DFT results

PBE+rVV10L run on GeSi5N8 in I-4 finished: ΔHf = -0.92 eV atom⁻¹
r2SCAN run on LiTl2InF6 in Fm-3m, +1% uniaxial strain along [001] finished: average ε∞ = 2.939, long-wavelength refractive index n∞ averaged over polarisation directions = 1.714, optical birefringence (extraordinary minus ordinary) = 0.000
SevenNet-0+D3(BJ) (machine-learned potential) run on rubidium chloride in Pm-3m, ε_biax = +3% in the (111) plane finished: volume = 31.4 Å3/atom [observed: unstrained RbCl (Fm-3m): volume 35.63 Å³/atom (diffraction)]
RPBE run on MoRe in P3m1 finished: computed band gap = 0.00 eV [observed: MoRe (phase not stated): band gap 0 eV (a metal, no gap)]
LDA run on zirconium chloride in P2/c, strained +0.75% in shear between [010] and [001] finished: strain energy = 0.054 meV/atom, shear stress = 0.087 GPa
SevenNet-l3i5 (machine-learned potential) run on SnSi2Ge3 in P3m1, uniaxial [0001] strain of -1% (remark: without LO-TO splitting) finished: highest optical phonon frequency at Γ = 334 1/cm
PBE run on GaVC2 in R3m finished: crystal density = 4.918 g/cc, average nearest-neighbor distance = 1.916 angstrom, unit-cell parameter a = 3.296 angstrom, unit-cell edge length c = 15.58 angstrom, mean bond length between the Ga site and its 4 nearest neighbours = 2.042 angstrom
LDA run on BaHfFe2Si2 in P4mm, ε_biax = +1.6% in the (100) plane finished: volume = 19.5 Å3/atom
r2SCAN run on YLuSi2O7 in C2/m, ε_biax = -1% in the (100) plane finished: mh* (harmonic average over directions) = 2.800 m_e, strain energy = 2.033 meV/atom, half-trace of the in-plane stress tensor (compression negative) = -2.250 GPa
SevenNet-0 (machine-learned potential) run on PdNi3Ge4 in Pm, uniaxial [001] strain of -2.25% finished: volume = 14.3 Å3/atom
PBEsol run on RuCoNi in C2/m, uniaxial [010] strain of +3% finished: volume = 11.6 Å3/atom
r2SCAN run on BaSrZr2O6 in P4/mmm, ε_biax = +2.4% in the (001) plane finished: volume = 15.1 Å3/atom
PBE run on LaAgTa2O7 in I-4m2, uniaxial [110] strain of -3% (remark: doubtful) finished: mh* (harmonic average over directions) = 5.189 m_e
MACE-MPA-0 (machine-learned potential) run on zinc-blende gallium(III) antimonide, ε_biax = +4.5% in the (001) plane finished: lowest ω_opt(Γ) (< 0 if imaginary) = 184.5 1/cm
PBEsol run on CoIn2TiO6 in P-6m2 finished: magnetic moment = 0.12 μB per atom
PBE run on TiWCo6 in P-6m2 finished: volume = 11.5 Å3/atom